{"compound": "TiSiC2", "space_group": "No. 160", "method": "DFT (PBE)", "remark": "doubtful: it includes the strain energy of another functional's geometry", "heat of formation [eV per atom]": -0.10}
{"compound": "phosphorus triiodide (PI3)", "space_group": "No. 173", "method": "SevenNet-l3i5+D3(BJ) (machine-learned potential)", "C44 [GPa]": 6.06, "Hill-averaged Poisson ratio": 0.251}
{"compound": "Ti3ZrSi4", "space_group": "No. 25", "system": "at a pressure of 15 GPa", "method": "DFT (PBE)", "volume per atom [Å³/atom]": 14.0}
{"compound": "silver tetrafluoroaurate (AgAuF4)", "space_group": "No. 140", "method": "DFT (PBEsol)", "remark": "doubtful: it includes the strain energy of another functional's geometry", "heat of formation [eV per atom]": -1.02}
{"compound": "Cu6PtCo", "space_group": "No. 187", "method": "MACE-MPA-0 (machine-learned potential)", "volume per atom [Å³/atom]": 12.5}
{"compound": "cubic perovskite lead hafnate", "observed": "PbHfO3 (Pbam): volume 14.12 Å³/atom (diffraction)", "method": "DFT (PBEsol)", "volume per atom [Å³/atom]": 13.9}
{"compound": "TlMgSc2", "space_group": "No. 225", "method": "DFT (PBE)", "volume per atom [Å³/atom]": 22.8}
{"compound": "BTO (BaTiO3)", "space_group": "No. 38", "observed": "a = 3.99, b = 5.669, c = 5.682 Å (diffraction, on the paper's own axes); BaTiO3 (HT phase): density 6.1 g/cm³", "method": "DFT (PBE)", "unit-cell parameter a [Å]": 3.982, "cell parameter along the b axis [Å]": 5.808, "c lattice constant [Å]": 5.859, "mass density [g/cm³]": 5.715, "average nearest-neighbor distance ⟨dNN⟩ [Å]": 2.069, "smallest first-neighbour distance of barium [Å]": 2.792}
{"compound": "Sc2GaAl2Sb5", "space_group": "Imm2", "method": "r2SCAN meta-GGA", "computed energy band gap [eV]": 0.98}
{"compound": "WMoSe4", "space_group": "No. 187", "method": "rev-vdW-DF2", "mass density [g/cm³]": 8.004, "average nearest-neighbor distance ⟨dNN⟩ [Å]": 2.540, "unit-cell parameter a [Å]": 3.302, "c lattice constant [Å]": 13.09, "mean Se-site bond distance (CN = 3) [Å]": 2.540}
{"compound": "W3HfC2", "space_group": "No. 194", "system": "(0001) in-plane biaxial strain of +1%", "method": "DFT (PBEsol)", "volume per atom [Å³/atom]": 13.3}
{"compound": "ZrHf3Se8", "space_group": "No. 12", "system": "(100) in-plane biaxial strain of +1%", "method": "r2SCAN+rVV10", "remark": "doubtful", "average electron effective mass [m0]": 0.52}
{"compound": "In3GaSe3S", "space_group": "P3m1", "system": "+1.6% biaxial strain in the (0001) plane", "method": "DFT-LDA", "remark": "doubtful: the gap is so narrow that the bands may be crossed or inverted", "computed smallest valence-to-conduction band gap at the same k-point [eV]": 0.044}
{"compound": "Ni3Y", "space_group": "No. 221", "method": "PET-OMat-S (machine-learned potential)", "remark": "without LO-TO splitting", "highest-frequency Γ mode without LO–TO splitting [cm-1]": 232}
{"compound": "Al4TeSeS2", "space_group": "No. 156", "system": "at a pressure of 6 GPa", "method": "PBEsol+D3(BJ)+SOC", "remark": "without LO-TO splitting", "highest-frequency Γ mode without LO–TO splitting [cm-1]": 503}
{"compound": "Cu2NiSnS4", "space_group": "Fmm2", "method": "PET-OMat-S (machine-learned potential)", "volume per atom [Å³/atom]": 19.3}
{"compound": "wurtzite GaAs", "space_group": "P63mc", "system": "+1.5% uniaxial strain along [0001], other dimensions held", "method": "DFT (PBEsol)", "average nearest-neighbor distance ⟨dNN⟩ [Å]": 2.469, "smallest first-neighbour distance of arsenic [Å]": 2.469, "maximum first-shell As–neighbour separation r_max [Å]": 2.496}
{"compound": "VNaO2", "space_group": "No. 12", "system": "(001) in-plane biaxial strain of -1%", "method": "DFT (PBEsol)", "maximum first-shell O–neighbour separation r_max [Å]": 2.043, "out-of-plane strain ε⊥ for the (001) orientation [%]": 0.601}
{"compound": "LuReNiAl", "space_group": "F-43m", "method": "PET-MAD-S 1.6 (machine-learned potential)", "volume per atom [Å³/atom]": 15.7}
{"compound": "Bi5SbSe2Te7", "space_group": "P3m1", "system": "+1% biaxial strain in the (0001) plane", "method": "PET-OMat-S+D3(BJ) (machine-learned potential)", "energy difference ΔE with respect to the unstrained lattice [meV per atom]": 1.028, "half-trace of the in-plane stress tensor (compression negative) [GPa]": 0.508}
{"compound": "TiWO4", "space_group": "No. 119", "method": "DFT-LDA", "electronic density of states near the Fermi level (within about 0.2 eV) [states/eV per atom]": 0.327}
{"compound": "diiodine pentoxide (I2O5)", "space_group": "No. 14", "system": "(010) in-plane biaxial strain of -3%", "method": "vdW-DF-C09", "directionally averaged hole effective mass (harmonic mean) [m0]": 2.511}
{"compound": "Zn3MgS4", "space_group": "No. 156", "method": "DFT (PBEsol)", "volume per atom [Å³/atom]": 20.0}
{"compound": "TaLi2AsO6", "space_group": "No. 148", "method": "DFT (PBEsol)", "mass density [g/cm³]": 6.361, "average nearest-neighbor distance ⟨dNN⟩ [Å]": 1.873, "unit-cell parameter a [Å]": 5.003, "c lattice constant [Å]": 13.21, "mean As-site bond distance (CN = 6) [Å]": 1.834}